DFT results

A neutral Pt-on-Au antisite (site 5 of 5) in PtAu15 (P-6m2) (32-atom cell, Pt-rich) was studied in PET-OMat-S (machine-learned potential), where its ΔE_f equals 0.1 eV.
Within r2SCAN+D4, Ca substituting for K in K2AuBr4 (P4/mmm) (1 in 8) is found to have a density of electronic states g(E) within roughly 0.4 eV on either side of the Fermi level of 0.273 states/eV per atom.
A neutral Al vacancy in BaAg2AlSe4 (I222) (32-atom cell, from the pure elements) was studied in SevenNet-l3i5 (machine-learned potential), where its ΔE_f equals 3.8 eV.
Within MACE-MPA-0 (machine-learned potential), WNi₂ (P6/mmm, hexagonal) is found to have a cell volume per atom of 12 Å³/atom.
Within HISS, the CaZnIn₄ (110) surface (Cmcm, orthorhombic) (13.0 Å film) (remark: doubtful: it includes the strain energy of another functional's geometry) is found to have a γ_surf of 0.5 J/m2.
Within PBEsol, the point defect As_P (next to 3 B and 1 Ga) in GaB₂P₂Sb (P3m1, trigonal) (1 in 8) is found to have a theoretical energy separation between the highest filled and lowest empty states of 0.076 eV.
Within r2SCAN, a film with its surfaces parallel to the (101) planes of La₂PdGa₁₀ (about 13 Å thick (on the ordered crystal's own axes)) is found to have a density of electronic states g(E) within roughly 0.2 eV on either side of the Fermi level of 0.303 states/eV per atom.
A neutral F vacancy (site 3 of 6) in BaBi2F12 (P-1) (30-atom cell) was studied in r2SCAN+D3(BJ), where its theoretical maximum bandgap in the neighbourhood of the Fermi energy equals 3.744 eV and its theoretical energy separation between the highest filled and lowest empty states equals 0.858 eV.
the Co₂Pt₂Ni₃ (112̄0) surface (R3̄m, rhombohedral) (6.5 Å film) was studied in r2SCAN+rVV10 (remark: doubtful: it includes the strain energy of another functional's geometry), where its γ_surf equals 2.4 J/m2.
Within LDA, Cs₂PbSbH (P2₁/m, monoclinic) (remark: doubtful: it includes the strain energy of another functional's geometry) is found to have an enthalpy of formation of -0.4 eV per atom.
Within r2SCAN+SOC, the neutral point defect V_Ru in RuCuCo₂Al₄ (I4/mmm, tetragonal) (32-atom cell) is found to have a density of electronic states g(E) within roughly 0.4 eV on either side of the Fermi level of 0.371 states/eV per atom.
Measurements on K2CdO2 (Pbcn) find a volume of 19.20 Å³/atom (diffraction). K2CdO2 (Pbcn) was studied in HSE06, where its cell volume per atom equals 19 Å³/atom.
Within LAK, the Cs₂PoI₆ (111) surface (Fm3̄m, cubic) (13.5 Å film) is found to have an electron affinity (EA) of 3.9 eV.
The point defect Hg_In (6-fold site) in MgSnIn₄S₈ (R3m, rhombohedral) (1 in 8) was studied in HSE06, where its density of electronic states g(E) within roughly 0.4 eV on either side of the Fermi level equals 0.104 states/eV per atom.
Within PBEsol, the neutral point defect V_Ga in TlGaF₆ (R3̄, rhombohedral) (32-atom cell) is found to have a net spin magnetisation per cell of 3 Bohr magnetons and a highest spin moment of any atom of 0.489 Bohr magnetons.
Within r2SCAN, the (010) surface of KNaTl2O2 (Cm) (5.3 Å film) is found to have a theoretical smallest direct gap of 1.080 eV.
Within r2SCAN, the point defect Mn_Pt in PtCoO₂ (R3̄m, rhombohedral) (1 in 7) is found to have a density of electronic states g(E) within roughly 0.4 eV on either side of the Fermi level of 0.171 states/eV per atom, a spin polarization near the Fermi level of 9.95 %, a net spin magnetisation per cell of 4.164 Bohr magnetons and a highest spin moment of any atom of 4.037 Bohr magnetons.
CdSn₄Te₅ (I4, tetragonal) was studied in PET-OMAD-S (machine-learned potential) (remark: without LO-TO splitting), where its ω_max(Γ) equals 111 cm^-1.
A neutral Mo-on-Rh antisite (next to 4 Mo and 8 Rh) in MoRh2 (Cmcm) (36-atom cell, Rh-rich) was studied in HSE06 (remark: doubtful: it includes the strain energy of another functional's geometry), where its ΔE_f equals 1.4 eV.
The point defect Y_Ca in BaCaMn₂O₅ (P4/mmm, tetragonal) (1 in 4) was studied in r2SCAN+rVV10 (remark: not the ground state), where its density of electronic states g(E) within roughly 0.4 eV on either side of the Fermi level equals 0.167 states/eV per atom, its spin polarization near the Fermi level equals 98.94 %, its net spin magnetisation per cell equals 33 Bohr magnetons and its highest spin moment of any atom equals 3.526 Bohr magnetons.
Within PBEsol+DMFT, TiCu4 (I4/m) is found to have a theoretical electronic band gap of 0.0 eV.
The (110) surface of Ba3Ga2Si4 (C2/m) (7.9 Å film) was studied in PET-OMat-S (machine-learned potential), where its γ_surf equals 0.5 J/m2.
the VGe₂ (100) surface (I4/mmm, tetragonal) (8.1 Å film) was studied in PBEsol, where its γ_surf equals 2.0 J/m2.
The neutral point defect Sn_Pt in TaSn₂Pt₂Se₁₀ (P3̄m1, trigonal) (45-atom cell, from the pure elements) was studied in HSE06+D3(BJ) (remark: doubtful: it includes the strain energy of another functional's geometry), where its ΔE_f equals -0.3 eV.
TaOsSb (F-43m) was studied in OFR2 (remark: doubtful: it includes the strain energy of another functional's geometry), where its enthalpy of formation equals -0.3 eV per atom.
The point defect P_Cu in Cu₃AsS₄ (P4̄3m, cubic) (1 in 12) was studied in vdW-DF3-opt2 (remark: doubtful: it includes the strain energy of another functional's geometry), where its energy of substitution equals 0.9 eV.
Within MACE-MPA-0 (machine-learned potential), BaSr₃La₂O₆ (C2, monoclinic) is found to have an enthalpy of formation of -2.8 eV per atom.
Within PBEsol, AgAsO2 (C2) is found to have a K_0 of 50 GPa.
In₂SeS (P1, triclinic) was studied in HSE06+D3 (remark: doubtful: it relaxed to a cell whose proportions differ from the given one's by over 8%), where its InSe–InS mixing energy (C2/m endmembers as reference) equals 4.579 meV atom⁻¹.
VSnS₄ (Imma, orthorhombic) was studied in r2SCAN+rVV10, where its total magnetic moment per atom equals 0.2 μB/atom.
Within PBEsol, Mn₂Rh₃Si (Cmmm, orthorhombic) is found to have a cell volume per atom of 13 Å³/atom.
Within r2SCAN, the neutral point defect Ruᵢ in La₂RuSi (R3m, rhombohedral) (28-atom cell, from the pure elements) is found to have a ΔE_f of -0.1 eV.